PET-MAD-S 1.6 (machine-learned potential) run on Mo2NbZr3N6 in Cm, -0.5% isotropic strain within the (010) plane finished: volume = 11.4 Å³ per atom
MACE-MPA-0 (machine-learned potential) run on Co7Mo3Nb2W in R3m, +0.75% isotropic strain within the (11-20) plane finished: volume = 13.2 Å³ per atom
revPBE run on ZnPb2S2Se in P3m1 finished: volume = 27.0 Å³ per atom
PW91 run on Ge2Si in I4/mmm finished: volume = 19.0 Å³ per atom
PET-OMAD-S (machine-learned potential) run on Zn4S2SeTe in R3m finished: volume = 22.1 Å³ per atom
AM05 run on NaLiSc2Te4 in P4/mmm finished: volume = 25.7 Å³ per atom
PET-OMat-S+D3(BJ) (machine-learned potential) run on Bi4Sb2Te9 in C2/m, +4.5% biaxial strain in the (001) plane finished: volume = 34.1 Å³ per atom
DFT (PBEsol) run on rock-salt YSb finished: volume = 28.6 Å³ per atom; vs experimental value: volume 29.28 Å³/atom (diffraction)
PBEsol+D3(BJ) run on ordered Na0.75Li0.25S in P3m1, +1% isotropic strain within the (0001) plane finished: volume = 19.6 Å³ per atom
CHGNet 0.3.0 (machine-learned potential) run on Fe2BiTiO6 in R3, +2% isotropic strain within the (0001) plane finished: volume = 12.3 Å³ per atom
optB86b-vdW run on ZnMg2O3 in P-6m2 finished: volume = 11.3 Å³ per atom
GFN1-xTB (tight binding) run on ordered W0.25Mo0.75S2 in Pmm2, +2% isotropic strain within the (010) plane (remark: doubtful: it relaxed to a cell whose proportions differ from the given one's by over 8%) finished: volume = 18.2 Å³ per atom
GFN1-xTB (tight binding) run on ordered Ge0.8Si0.2 in Imma, -2.25% isotropic strain within the (010) plane finished: volume = 23.2 Å³ per atom
SevenNet-l3i5+D3(BJ) (machine-learned potential) run on wurtzite BeO, +1.2% isotropic strain within the (0001) plane finished: volume = 7.0 Å³ per atom; vs experimental value: unstrained BeO (P63mc): volume 6.90 Å³/atom (diffraction)
SevenNet-0 (machine-learned potential) run on TiTaC2 in R-3m, -0.8% uniaxial strain along [1-100] finished: volume = 10.7 Å³ per atom
PET-OMat-S (machine-learned potential) run on Ba3SeTe2 in P-6m2, P-6m2 configuration, 38% heteroatomic pairs finished: volume = 42.1 Å³ per atom